DFT results

Pb2SrTe2Se in C2/m
functional: DFT (PBEsol)
volume: 32.6 Å³ per atom

Sn3AlZn4Sr2 in P-4m2
functional: PET-MAD-S 1.6 (machine-learned potential)
volume: 23.1 Å³ per atom

Zn2Pu in Fd-3m
functional: PET-OMat-S (machine-learned potential)
volume: 19.0 Å³ per atom
measured: volume 19.47 Å³/atom (diffraction)

Zn2Al3MnS8 in R-3m
functional: DFT (PBEsol)
volume: 17.4 Å³ per atom

alpha-TeO2 in P41212
functional: HSE06 hybrid DFT
volume: 15.4 Å³ per atom
measured: volume 14.70 Å³/atom (diffraction)

Ga2Ni6N in Fm-3m
functional: r2SCAN meta-GGA
volume: 10.7 Å³ per atom

Al4CoIr2 in R-3m
functional: BEEF-vdW
volume: 14.7 Å³ per atom

MnNi3TeSe3 in R3m
functional: MACE-MPA-0 (machine-learned potential)
volume: 20.1 Å³ per atom

Cr3MoTi2 in P4/mmm
functional: DFT (PBEsol)
volume: 13.3 Å³ per atom

Mg3SrBa2O6 in C2
functional: WC
volume: 16.4 Å³ per atom

Nb6Ti2Zr in C2/m
functional: r2SCAN meta-GGA
volume: 18.3 Å³ per atom

PtLaSiGe in Amm2
functional: HSE06 hybrid DFT
volume: 20.2 Å³ per atom

SrGa5 in P6/mmm
functional: r2SCAN meta-GGA
volume: 20.9 Å³ per atom

Cu4Pt5Co in P4/mmm
functional: MACE-MPA-0 (machine-learned potential)
volume: 13.8 Å³ per atom

CdZnS2 in Pmn21
functional: MACE-MPA-0 (machine-learned potential)
volume: 23.0 Å³ per atom

MoW2Ta3 in P3m1
functional: DFT (PBEsol)
volume: 16.4 Å³ per atom

MgCd2STe2 in Imm2
functional: HSE06 hybrid DFT
volume: 30.8 Å³ per atom

Ni3Fe2Mn5 in P4/mmm
functional: r2SCAN meta-GGA
remark: doubtful: it relaxed to a cell whose proportions differ from the given one's by over 8%
volume: 12.7 Å³ per atom

Sn2Ag4SrBaS4Se4 in P2
functional: DFT (PBEsol)
volume: 25.0 Å³ per atom

Ba2SiTe4 in P21/m
functional: GAM
volume: 40.9 Å³ per atom

GaCu2Pt5 in Pbam
functional: r2SCAN meta-GGA
volume: 14.2 Å³ per atom

Cu4Pd in I4/m
functional: DFT (PBEsol)
volume: 12.1 Å³ per atom
measured: Cu4Pd (P42/m): volume 12.44 Å³/atom (diffraction)

Sr2P2O7 in C2/m
functional: r2SCAN meta-GGA
volume: 14.7 Å³ per atom
measured: Sr2P2O7 (Pna21): volume 14.42 Å³/atom (diffraction)

MgCd2ZnSe4 in P3m1
functional: DFT (PBEsol)
volume: 26.2 Å³ per atom

GdCoPb3 in Fmm2
functional: DFT (PBEsol)
volume: 25.0 Å³ per atom

Ni6Pt3PdCo6 in Fmm2
functional: PET-OMat-S (machine-learned potential)
volume: 12.1 Å³ per atom

L12 Pt3Mn in Pm-3m
functional: DFT-LDA
volume: 14.2 Å³ per atom
measured: volume 14.83 Å³/atom (diffraction)

Nb3TaSr4O14 in Amm2
functional: r2SCAN meta-GGA
volume: 14.0 Å³ per atom

Hf2Te3Se5 in Pm
functional: PET-OMAD-S (machine-learned potential)
volume: 26.3 Å³ per atom

NiCo2Ta in R-3m
functional: EAM (force field)
volume: 12.2 Å³ per atom

HgCd4Se5 in R3m
functional: Stillinger-Weber (force field)
volume: 27.8 Å³ per atom

MgZn2 in C2/c
functional: r2SCAN meta-GGA
volume: 16.3 Å³ per atom
measured: MgZn2 (P63/mmc): volume 16.23 Å³/atom (diffraction)